Simulation summary

Crystal, Symmetry, System, Method, Remark, Calculated E_gap [eV], experimental value
TiSi2 (titanium disilicide), P21/m, -, AM05, -, 0.0, "TiSi2 (face-centred orthorhombic, Fddd): band gap = 0 eV (a metal, no gap)"
HfSSe, P3m1, "two-dimensional crystal, 3 layers", HSE06 hybrid DFT, -, 1.3, -
SrPd4Pt, Cmmm, -, r²SCAN+rVV10, -, 0.0, -
SnGe2SiO8, Pm, -, HSE06 hybrid DFT, -, 3.7, -
Al2Ga2AsPSb2, Pm, -, DFT (PBE), -, 0.0, -
MnP-type platinum monogermanide, Pnma, "(010)-oriented surface, 5.5 Å film", DFT-LDA, -, 0.0, "bulk PtGe (B31, Pnma): band gap = 0 eV (a metal, no gap)"
MgZn2Si3N6, P31m, -, HSE06+D3(BJ), -, 2.2, -
alpha-quartz SiO2, P3221, "(0001) surface, 5.5 Å film", HSE06@PBE, -, 5.4, "bulk SiO2 (quartz, P3121): band gap = 9.0 eV (approximate)"
MgSn2Zn3S3Se3, P31m, -, HSE06@PBE, -, 1.3, -
zinc-blende cadmium(II) selenide, -, "(110)-oriented surface, 10.9 Å film", HSE06@PBE, -, 2.0, "bulk CdSe (zincblende, F-43m): band gap = 1.7 eV (300 K)"
VNiF, R3m, "(11-20)-oriented surface, 6.6 Å film", DFT (PBE), -, 0.0, -
Cu (copper), -, "(001)-oriented film, about 7 Å thick, with Sn for the outermost Cu", DFT (PBE), -, 0.0, -
Sr2HfZrO6, P4/mmm, -, PBE0@PBE, -, 6.1, -
MoSeTe, Cm, -, PBE+D3(BJ), -, 0.5, -
LiMnAs, P4/nmm, "(100)-oriented surface, 5.7 Å film", DFT (PBEsol), not the ground state, 0.0, -
Bi2Te2Se, R-3m, "two-dimensional crystal, 3 layers", PBE0@PBE, -, 1.0, "bulk Bi2Te2Se (R-3m): band gap = 0.29 eV (maximum of Bi2Te3-Bi2Se3 solid solutions, near this composition)"
marcasite-type RuAs2, Pnnm, "(010) surface, 9.3 Å film", HSE06 hybrid DFT, "doubtful: the step to a band edge, which was taken from another method's bands, may not hold here", 0.2, "bulk RuAs2 (Pnnm): optical gap = 0.8 eV (powder, 295 K, approximate, diffuse reflectance)"
Ba2TiHfO6, Fm-3m, -, DFT (PBEsol), -, 2.4, "BaHf0.5Ti0.5O3 (alloy, amorphous): optical gap = 4.6 eV (film, spectroscopic ellipsometry)"
Mg6AsP2Br3, R32, -, HSE06@PBE, -, 1.5, -
ordered In0.5Ga0.5Sb, Cm, "(010)-oriented surface, 11.3 Å film", DFT (PBEsol), -, 0.0, "bulk In0.5Ga0.5Sb (alloy, F-43m): band gap = 0.34 eV"
InGa5N6, Cm, -, HSE06@PBE, -, 2.4, -
AlSb (aluminium antimonide), F-43m, -, HSE06@PBE, -, 1.7, band gap = 1.6 eV
α-lithium metagallate, R-3m, "(11-20)-oriented surface, 4.4 Å film", HSE06@PBE, -, 3.7, bulk LiGaO2 (Pna21): band gap = 5.2 eV
ordered Sc0.5In0.5N, P4/mmm, "(110)-oriented surface, 6.9 Å film", DFT (PBE), -, 0.0, -